First-principles data

| compound | space group | case | theory | remark | result | observed |
|---|---|---|---|---|---|---|
| PdNiGe | No. 129 | under biaxial strain of -1.5% in the (001) plane | DFT (PBEsol) | - | unit-cell parameter a 3.532 angstrom; cell parameter along the c axis 6.300 angstrom; ρ_calc 10.04 g/cm^3; mean distance to the closest neighbouring atom 2.389 angstrom; shortest Pd–neighbor distance in the first coordination shell 2.463 angstrom; longest Pd–neighbour distance in the first coordination sphere 3.040 angstrom | unstrained PdNiGe (PbFCl type, P4/nmm): a = 3.595, c = 6.272 Å (X-ray diffraction), density 9.74 g/cm³ (X-ray density, X-ray diffraction) |
| GeBi₂Te₄ | No. 119 | - | DFT (PBE) | - | unit-cell parameter a 6.243 angstrom; cell parameter along the c axis 12.29 angstrom; ρ_calc 6.939 g/cm^3; mean distance to the closest neighbouring atom 3.063 angstrom | GeBi2Te4 (hexagonal, R-3m): density 7.54 g/cm³ |
| Sr2ZrSnO6 | I4/m | +1.5% biaxial strain in the (001) plane | r2SCAN meta-GGA | - | unit-cell parameter a 5.829 angstrom; cell parameter along the c axis 8.206 angstrom; ρ_calc 5.732 g/cm^3; mean distance to the closest neighbouring atom 2.181 angstrom; shortest Zr–neighbor distance in the first coordination shell 2.065 angstrom; longest Zr–neighbour distance in the first coordination sphere 2.108 angstrom | - |
| Sr₂ZrRuO₆ | No. 87 | - | r2SCAN meta-GGA | - | unit-cell parameter a 5.667 angstrom; cell parameter along the c axis 8.123 angstrom; ρ_calc 5.901 g/cm^3; mean distance to the closest neighbouring atom 2.125 angstrom; shortest Zr–neighbor distance in the first coordination shell 2.072 angstrom; longest Zr–neighbour distance in the first coordination sphere 2.074 angstrom | - |
| HfZr₂TiO₈ | No. 25 | - | DFT (PBEsol) | - | unit-cell parameter a 3.523 angstrom; unit-cell edge length b 3.524 angstrom; cell parameter along the c axis 10.30 angstrom; ρ_calc 6.971 g/cm^3; mean distance to the closest neighbouring atom 2.021 angstrom | - |
| Al₂GeSiO₇ | No. 8 | - | DFT (PBEsol) | doubtful | unit-cell parameter a 6.353 angstrom | - |
| WMo₂CrN₄ | No. 164 | - | DFT-LDA | - | unit-cell parameter a 2.799 angstrom; cell parameter along the c axis 10.96 angstrom; ρ_calc 10.81 g/cm^3; mean distance to the closest neighbouring atom 2.102 angstrom | - |
| HfZrN₂ | No. 187 | - | DFT (PBE) | - | unit-cell parameter a 3.171 angstrom; cell parameter along the c axis 5.469 angstrom; ρ_calc 10.38 g/cm^3; mean distance to the closest neighbouring atom 2.278 angstrom | - |
| Ge4SSeTe2 | P2/m | - | DFT (PBE) | - | unit-cell parameter a 7.069 angstrom; unit-cell edge length b 4.095 angstrom; cell parameter along the c axis 7.096 angstrom; ρ_calc 5.634 g/cm^3; mean distance to the closest neighbouring atom 2.842 angstrom; lattice parameter β (conventional cell) 109.5 ° | - |
| CdMnTe₂ | No. 8 | uniaxially strained by -1.5% along [100] | DFT (PBEsol) | - | unit-cell parameter a 7.559 angstrom; unit-cell edge length b 4.530 angstrom; cell parameter along the c axis 7.708 angstrom; ρ_calc 5.608 g/cm^3; mean distance to the closest neighbouring atom 2.692 angstrom; shortest Mn–neighbor distance in the first coordination shell 2.663 angstrom | - |
| Na3TaNb2O9 | P-3m1 | +2% biaxial strain in the (0001) plane | DFT (PBE) | - | unit-cell parameter a 5.731 angstrom; cell parameter along the c axis 6.757 angstrom; ρ_calc 5.009 g/cm^3; mean distance to the closest neighbouring atom 2.158 angstrom; shortest O–neighbor distance in the first coordination shell 1.998 angstrom; longest O–neighbour distance in the first coordination sphere 2.005 angstrom | - |
| LuBiAl₂O₆ | No. 225 | external pressure of 3 GPa | DFT (PBEsol) | - | unit-cell parameter a 7.365 angstrom; ρ_calc 8.877 g/cm^3; mean distance to the closest neighbouring atom 1.994 angstrom; shortest Al–neighbor distance in the first coordination shell 1.841 angstrom; longest Al–neighbour distance in the first coordination sphere 1.841 angstrom; (V − V0)/V0 -1.357 % | - |
| CoNi₃Al₄ | No. 123 | - | DFT (PBEsol) | - | unit-cell parameter a 4.039 angstrom; cell parameter along the c axis 5.701 angstrom; ρ_calc 6.124 g/cm^3; mean distance to the closest neighbouring atom 2.469 angstrom; shortest Co–neighbor distance in the first coordination shell 2.465 angstrom; longest Co–neighbour distance in the first coordination sphere 2.465 angstrom | - |
| GeSiCSn | No. 25 | external pressure of 8 GPa | r2SCAN meta-GGA | - | unit-cell parameter a 3.178 angstrom; unit-cell edge length b 3.883 angstrom; cell parameter along the c axis 5.429 angstrom; ρ_calc 5.736 g/cm^3; mean distance to the closest neighbouring atom 2.073 angstrom; shortest C–neighbor distance in the first coordination shell 1.874 angstrom | - |
| AgInSeS | I212121 | +2% biaxial strain in the (010) plane | DFT (PBE) | - | unit-cell parameter a 6.111 angstrom; unit-cell edge length b 5.936 angstrom; cell parameter along the c axis 12.04 angstrom; ρ_calc 5.076 g/cm^3; mean distance to the closest neighbouring atom 2.571 angstrom; shortest S–neighbor distance in the first coordination shell 2.540 angstrom | - |
| PtNiCu2 | C2/m | at 4.5 GPa | DFT (PBE) | - | unit-cell parameter a 8.602 angstrom; unit-cell edge length b 2.657 angstrom; cell parameter along the c axis 4.430 angstrom; ρ_calc 12.75 g/cm^3; mean distance to the closest neighbouring atom 2.540 angstrom; shortest Ni–neighbor distance in the first coordination shell 2.544 angstrom | - |
| MgZn2O3 | Imm2 | at 15 GPa | r2SCAN meta-GGA | - | unit-cell parameter a 3.149 angstrom; unit-cell edge length b 9.404 angstrom; cell parameter along the c axis 4.394 angstrom; ρ_calc 5.182 g/cm^3; mean distance to the closest neighbouring atom 1.908 angstrom; shortest O–neighbor distance in the first coordination shell 1.897 angstrom | - |
| TiMo | No. 65 | - | r2SCAN meta-GGA | - | unit-cell parameter a 3.180 angstrom; unit-cell edge length b 4.666 angstrom; cell parameter along the c axis 4.274 angstrom; ρ_calc 7.532 g/cm^3; mean distance to the closest neighbouring atom 2.663 angstrom; d_min(Mo–any atom) 2.663 angstrom | - |
| TiV₃O₈ | No. 10 | external pressure of 5 GPa | r2SCAN meta-GGA | - | unit-cell parameter a 4.523 angstrom; unit-cell edge length b 2.854 angstrom; cell parameter along the c axis 9.082 angstrom; ρ_calc 4.655 g/cm^3; mean distance to the closest neighbouring atom 1.897 angstrom; shortest O–neighbor distance in the first coordination shell 1.867 angstrom | - |
| GeS | No. 160 | uniaxially strained by +2% along [0001] | DFT (PBEsol) | - | unit-cell parameter a 3.745 angstrom; cell parameter along the c axis 9.661 angstrom; ρ_calc 4.445 g/cm^3; mean distance to the closest neighbouring atom 2.543 angstrom; shortest Ge–neighbor distance in the first coordination shell 2.543 angstrom; ⟨ε⊥⟩ -0.415 % | unstrained GeS (amorphous): density 3.31 g/cm³ (red-brown form, specific gravity) |
| Ni₄SiGe₃ | No. 6 | under biaxial strain of +1% in the (001) plane | r2SCAN meta-GGA | - | unit-cell parameter a 5.336 angstrom; unit-cell edge length b 3.434 angstrom; cell parameter along the c axis 5.704 angstrom; ρ_calc 7.638 g/cm^3; mean distance to the closest neighbouring atom 2.315 angstrom; shortest Ni–neighbor distance in the first coordination shell 2.263 angstrom | - |
| La₆Fe₆P₁₇ | No. 217 | - | DFT (PBE) | - | unit-cell parameter a 10.24 angstrom | - |
| PtSn4 | Ccce | +1% biaxial strain in the (001) plane | r2SCAN meta-GGA | - | unit-cell parameter a 6.529 angstrom; unit-cell edge length b 11.58 angstrom; cell parameter along the c axis 6.413 angstrom; ρ_calc 9.177 g/cm^3; mean distance to the closest neighbouring atom 2.814 angstrom; shortest Pt–neighbor distance in the first coordination shell 2.814 angstrom | PtSn4 (Ccce): a = 6.404, b = 11.309, c = 6.365 Å (single crystal, 100 K, single-crystal X-ray diffraction, on the paper's own axes) |
| InGa₃S₄ | No. 156 | - | PBE+D3(BJ) | - | unit-cell parameter a 3.656 angstrom; cell parameter along the c axis 15.68 angstrom; ρ_calc 4.138 g/cm^3; mean distance to the closest neighbouring atom 2.392 angstrom | - |